ordered GaTe₀.₅Se₀.₅ in R3m, #160 by rev-vdW-DF2 → computed energy gap 0.27 eV; vs experiment: GaTe0.5Se0.5 (alloy, monoclinic, C2/m): band gap 1.8 eV (nanostructure, photoluminescence)
RhIrAl2 in P4/mmm by DFT-LDA → density of states within about 0.2 eV of the Fermi energy 0.267 states/eV per atom, mean Fermi speed 4.574 10⁵ m/s
B2 CoFe in Pm3̄m, #221, (001) plane strained biaxially by +2% by SevenNet-l3i5 (machine-learned potential) → energy relative to the unstrained structure 1.269 meV/atom, ⟨σ_∥⟩ (tension positive) 1.222 GPa
2H-GaS, (0001) biaxial strain, ε_∥ = -2.25%, ε_⊥ = 0 by PBE+D3(BJ) (remark: without LO-TO splitting) → highest phonon wavenumber at q = 0 (without LO–TO splitting) 375 cm⁻¹; vs experiment: unstrained GaS (β, P63/mmc): highest zone-centre phonon 360.7 cm⁻¹ (293 K, A1g, Raman-active modes, Raman scattering)
Pt2Se3Te in P3m1 by PBE+D3(BJ) → crystallographic density D_x 9.840 g/cc, mean nearest-neighbour (NN) spacing 2.597 Å, lattice constant a 3.634 Å, length of lattice vector c 11.14 Å, mean Pt-site bond distance (CN = 6) 2.604 Å
novgorodovaite (CaCH₂O₃Cl), (001) plane strained biaxially by -0.5% by PET-OMat-S+D3(BJ) (machine-learned potential) → cell volume per atom 11.7 Å³ per atom; vs experiment: unstrained CaCH2O3Cl (C2/m): volume 11.88 Å³/atom (diffraction)
AgNb in P4/mmm, #123 by r2SCAN meta-GGA → crystallographic density D_x 9.645 g/cc, mean nearest-neighbour (NN) spacing 2.760 Å, lattice constant a 2.760 Å, length of lattice vector c 4.539 Å, minimum nearest-neighbour distance for Ag 2.760 Å
AlFe₂O₆Sb in R3, #146 by DFT (PBEsol) → crystallographic density D_x 5.630 g/cc, mean nearest-neighbour (NN) spacing 1.957 Å, lattice constant a 5.170 Å, length of lattice vector c 13.62 Å, mean Sb-site bond distance (CN = 6) 2.222 Å
GeO, two-dimensional crystal by HSE06 hybrid DFT → conduction band minimum below the vacuum level 2.91 eV
CuIn2SnO6 in P-6m2, -0.5% biaxial strain in the (0001) plane by r2SCAN meta-GGA → lattice constant a 3.519 Å, length of lattice vector c 11.65 Å, crystallographic density D_x 6.751 g/cc, mean nearest-neighbour (NN) spacing 2.014 Å, shortest center-to-vertex distance in the O coordination polyhedron 1.930 Å, longest O bond length in the first coordination shell 2.032 Å
CrMoO₆ in P4/mmm, #123 by MACE-MPA-0 (machine-learned potential) (remark: without LO-TO splitting) → highest phonon wavenumber at q = 0 (without LO–TO splitting) 712 cm⁻¹
D022 VPt3 in I4/mmm, -2% uniaxial strain along [110] by MEAM (force field) → energy relative to the unstrained structure 4.999 meV/atom, uniaxial tensile stress (negative in compression) -5.601 GPa
N₂SiZn in R3m, #160, at 9 GPa by HSE06@PBE → computed energy gap 2.38 eV
low-temperature orthorhombic La₂NiO₄ by DFT (PBE) (remark: not the ground state) → cell volume per atom 13.7 Å³ per atom; vs experiment: volume 13.47 Å³/atom (diffraction)
AlGaInSb₃ in P3m1, #156 by DFT (PBEsol) (remark: doubtful: the k-mesh, or the interpolation on it, may be too coarse) → polycrystalline longitudinal sound velocity 3.908 km s⁻¹, S-wave velocity of the polycrystalline material 2.103 km s⁻¹, elastic Debye temperature θ_D 223.0 K
NbO₆Pb₂Sc in Amm2, #38, (001) plane strained biaxially by -1% by DFT (PBEsol) → lattice strain Δd/d_0 of the (001) planes 0.829 %
WC-type HfN by PET-OMAD-S (machine-learned potential) → c44 91.75 GPa
S₂SeTeV₂ in P3m1, #156, cell parameters taken from Mo₂S₂SeTe by HSE06 hybrid DFT → computed energy gap 0.00 eV
C₂Ge₃PbSi₄ in R3m, #160, (0001) plane strained biaxially by +1.2% by DFT-LDA → density of states within about 0.2 eV of the Fermi energy 0.218 states/eV per atom
hcp La, (0001) plane strained biaxially by +3% by PET-OMat-S (machine-learned potential) → energy relative to the unstrained structure 6.589 meV/atom, ⟨σ_∥⟩ (tension positive) 0.873 GPa
Ge₄SiSn in P3m1, #156 by GFN1-xTB (tight binding) → isotropic shear modulus μ (Hill approximation) 28.26 GPa, aggregate Young's modulus Y (VRH) 74.37 GPa, c11 103.5 GPa, c12 52.06 GPa, c13 42.74 GPa, c33 123.9 GPa
BaCaO₄V in I4mm, #107, (100) plane strained biaxially by -1.5% by DFT (PBE) (remark: doubtful: the k-mesh, or the interpolation on it, may be too coarse) → density of states within about 0.2 eV of the Fermi energy 0.361 states/eV per atom
SeSn, two-dimensional crystal by DFT-LDA → conduction band minimum below the vacuum level 3.76 eV
AsBiS₄ in I4₁/a, #88 by DFT (PBE) → E_form 0.02 eV/atom
Sn2GeSiO8 in Pmmm, +2% biaxial strain in the (100) plane, other dimensions held by DFT (PBE) → CBM effective mass 0.18 m0
SiGe15 in P3m1, +2% biaxial strain in the (0001) plane by Tersoff (force field) → cell volume per atom 23.2 Å³ per atom
CoNi2Pd in Cmmm by MACE-MPA-0 (machine-learned potential) (remark: without LO-TO splitting) → highest phonon wavenumber at q = 0 (without LO–TO splitting) 271 cm⁻¹
TiTaS4 in Cmmm by MACE-MPA-0 (machine-learned potential) (remark: doubtful: the cell is unstable against strain in DFT) → isotropic shear modulus μ (Hill approximation) 26.12 GPa, aggregate Young's modulus Y (VRH) 70.43 GPa, ν_VRH 0.348, polycrystalline longitudinal sound velocity 4.762 km s⁻¹, S-wave velocity of the polycrystalline material 2.298 km s⁻¹, elastic Debye temperature θ_D 283.4 K
FeGeO₆Si in P2, #3 by LAK → maximum local spin moment 3.309 Bohr magnetons
alpha-PbF2 in Pnma by DFT (PBEsol) → computed lowest direct bandgap 4.461 eV; vs experiment: PbF2 (CaF2 type, Fm-3m): band gap 5.0 eV (approximate)
CaO₇Sr₂Ti₂ in I4mm, #107, under +1.5% shear between [001] and [110] by DFT (PBE) (remark: doubtful: the cells may differ in a second way, such as a distortion that only some of them made, so their differences needn't come from the stated change) → mean nearest-neighbour (NN) spacing 2.076 Å, shortest center-to-vertex distance in the Sr coordination polyhedron 2.399 Å, longest Sr bond length in the first coordination shell 2.831 Å
O₆Sr₂TiZr in P4/mmm, #123 by LAK → computed lowest direct bandgap 2.713 eV